Simulation summary

| compound | space group | case | lab value | theory | remark | result |
|---|---|---|---|---|---|---|
| Au2 Mg1 Y1 Zn2 | P-3m1, no. 164 | - | - | PET-OMat-S (machine-learned potential) | - | min. optical phonon freq. at Γ (imag. as negative) 58.81 1/cm |
| CoPdZn2N | P4/mmm | - | - | DFT-r2SCAN | - | average volume per atom 12 Å^3/atom |
| ordered MoIn0.5Ga0.5O4 | Imm2, no. 44 | - | - | DFT-r2SCAN | - | a-axis length 6.560 Å; b 6.622 Å; lattice parameter c 6.240 Å; ρ 6.180 g/cm3; mean nearest-neighbour distance 1.958 Å |
| A15 Ta3Au | Pm-3n, no. 223 | +1% uniaxial strain along [001] | unstrained Ta3Au (Pm-3n): volume = 17.78 Å³/atom (diffraction) | EAM (force field) | - | average volume per atom 19 Å^3/atom |
| Ru1 Ta2 | P4/mmm, no. 123 | - | - | DFT (LDA) | - | calculated band gap 0.0 eV |
| SiGe | I213 | - | - | DFT-r2SCAN | - | electronic DOS in a window of about ±0.4 eV centered on the Fermi energy 0.107 states/eV per atom |
| Bi1 O4 Sc1 | C2/c, no. 15 | - | - | r2SCAN+rVV10 | - | CBM effective mass 0.38 m_e |
| C3 Ge1 Si4 | I-42m, no. 121 | +1% uniaxial strain along [110] | - | MN12-SX | - | calculated band gap 0.9 eV |
| Al2 Cu1 Nb1 | P4/mmm, no. 123 | - | - | MS1 | - | electronic DOS in a window of about ±0.2 eV centered on the Fermi energy 0.273 states/eV per atom; Fermi-surface average of vF 5.934 10⁵ m/s |
| Hf2Ti2CN3 | P-3m1 | - | - | HSE03 | - | average volume per atom 11 Å^3/atom |
| Br2 Ca4 P1 Sb1 | P2/m, no. 10 | - | - | DFT-r2SCAN | - | calculated minimum vertical band gap 1.299 eV |
| molybdenum diphosphide | C2/m, no. 12 | - | MoP2 (Cmc21): bulk modulus = 238 GPa (equation-of-state fit to compression data) | DFT-PBEsol | - | bulk modulus B 195 GPa |
| Ag1 Ga1 H1 P1 | P3m1, no. 156 | - | - | rMS-RPBEl | - | heat of formation 0.2 eV/atom |
| Ag1 Ga2 Li1 Se4 | I-4, no. 82 | - | - | r2SCAN+SOC | - | average volume per atom 24 Å^3/atom |
| Ag1 Li2 O4 P1 | I-42m, no. 121 | - | - | DFT-PBEsol | - | static εr 7 |
| Ni1 Si1 W2 | P4/mmm, no. 123 | - | - | DFT-PBEsol | doubtful: the cell is unstable against strain in DFT | elastic tensor component C11 269.0 GPa; elastic tensor component C12 345.3 GPa; elastic tensor component C13 201.4 GPa; elastic tensor component C33 346.6 GPa; elastic tensor component C44 107.5 GPa |
| Mn8 Pd1 | I4/mmm, no. 139 | - | - | optB88-vdW | - | electronic DOS in a window of about ±0.2 eV centered on the Fermi energy 1.313 states/eV per atom |
| Cu3 Ti1 | Fm-3m, no. 225 | - | - | DFT-PBEsol | without LO-TO splitting | maximum zone-center phonon frequency (no LO-TO splitting) 274 1/cm |
| wurtzite gallium phosphide | P63mc, no. 186 | +3% biaxial strain in the (11-20) plane | unstrained GaP (zincblende, F-43m): highest zone-centre phonon = 365 cm⁻¹ (quoted experimental phonon frequency) | DFT-PBEsol | without LO-TO splitting | maximum zone-center phonon frequency (no LO-TO splitting) 345 1/cm |
| Mg1 Sc2 Zr1 | Pmmm, no. 47 | - | - | DFT-r2SCAN | doubtful: the average over energy may be far from the value at the Fermi level itself, and can even change the other way | electronic DOS in a window of about ±0.2 eV centered on the Fermi energy 1.497 states/eV per atom |
| tetragonal scheelite BiVO4 | I41/a | - | BiVO4 (C2/c): highest zone-centre phonon = 831 cm⁻¹ (295 K, Raman scattering) | DFT-r2SCAN | without LO-TO splitting | maximum zone-center phonon frequency (no LO-TO splitting) 825 1/cm |
| Cl6 Cs1 Li1 Te1 | P312, no. 149 | at 8 GPa | - | DFT-r2SCAN | - | min. optical phonon freq. at Γ (imag. as negative) -62.40 1/cm; orientationally averaged electronic relative permittivity εr,∞ 3.805; direction-averaged n(0) 1.951; birefringence n∥ − n⊥ relative to the optic axis -0.023 |
| K2TlAsCl6 | R3 | - | - | DFT (LDA) | doubtful: it includes the strain energy of another functional's geometry | heat of formation -1.4 eV/atom |
| Al1 Sc1 Zn2 | P4/mmm, no. 123 | - | - | DFT (LDA) | - | average volume per atom 16 Å^3/atom |
| Bi1 Br1 S1 Te1 Zn4 | I-4m2, no. 119 | - | - | DFT-PBEsol | - | electronic DOS in a window of about ±0.2 eV centered on the Fermi energy 0.294 states/eV per atom |
| Ag3 Pt1 | Pm-3m, no. 221 | +1% uniaxial strain along [001] | - | WC | - | min. optical phonon freq. at Γ (imag. as negative) 113.7 1/cm |
| Hf1 Pt1 S2 | R-3m, no. 166 | - | - | rev-vdW-DF2 | - | heat of formation -1.0 eV/atom |
| WVTiC3 | P-6 | - | - | DFT-PBEsol | - | min. optical phonon freq. at Γ (imag. as negative) 145.6 1/cm |
| Ba1 Hf1 Sb2 | C2/m, no. 12 | - | - | DFT-r2SCAN | - | a-axis length 7.562 Å; b 4.365 Å; lattice parameter c 8.229 Å; ρ 7.184 g/cm3; mean nearest-neighbour distance 3.085 Å; average distance between Sb and its 3 nearest neighbours 2.964 Å |
| GaAl3N4 | P-4m2 | - | - | DFT-r2SCAN | without LO-TO splitting | maximum zone-center phonon frequency (no LO-TO splitting) 839 1/cm |
| Mg1 Rh4 Sc1 | F-43m, no. 216 | - | - | r2SCAN+rVV10 | - | average volume per atom 16 Å^3/atom |
| ordered Mg0.5Zn0.5O | R3m, no. 160 | at 10 GPa | Mg0.5Zn0.5O (alloy): band gap = 4.5 eV (film) | MGGAC | - | calculated band gap 2.5 eV |